crystal & space group & measured & functional & result \\
\hline
rhombohedral Cd₂Zn₂S₃Se & R3m, rhombohedral & - & Stillinger-Weber (force field) & elastic stiffness constant C44 30.97 GPa; ν (Hill average) 0.296; polycrystalline longitudinal elastic wave velocity vl 5.037 km/s; vt (polycrystal) 2.709 km/s; Debye temperature from elastic constants 317.6 K \\
fcc Co & - & C44 = 92 GPa (298 K), Poisson's ratio = 0.337 (β (fcc), 298 K), Debye temperature = 410 K (cubic); Co (P63/mmc): transverse speed of sound = 3000 m/s; Co (cubic close-packed (fcc), nanocrystalline, Fm-3m): ordered moment = 1.8 μB (film, 21.6 nm, for Co, 300 K, SQUID magnetometry); Co (fcc + hcp): longitudinal speed of sound = 5.749 km/s (polycrystal, cast, mixed 33% fcc and 67% hcp) & GGA-PBEsol & elastic stiffness constant C44 162.9 GPa; max. atomic spin moment ms 1.631 μ_B; ν (Hill average) 0.295; polycrystalline longitudinal elastic wave velocity vl 6.467 km/s; vt (polycrystal) 3.488 km/s; Debye temperature from elastic constants 531.1 K \\
NaCuHg & P-6m2 & - & SevenNet-0 (machine-learned potential) & elastic stiffness constant C44 8.94 GPa; ν (Hill average) 0.314; polycrystalline longitudinal elastic wave velocity vl 2.237 km/s; vt (polycrystal) 1.165 km/s; Debye temperature from elastic constants 139.9 K \\
hexagonal ScHf₄AlN₂ & P-6m2, hexagonal & - & MACE-MPA-0 (machine-learned potential) & elastic stiffness constant C44 67.14 GPa \\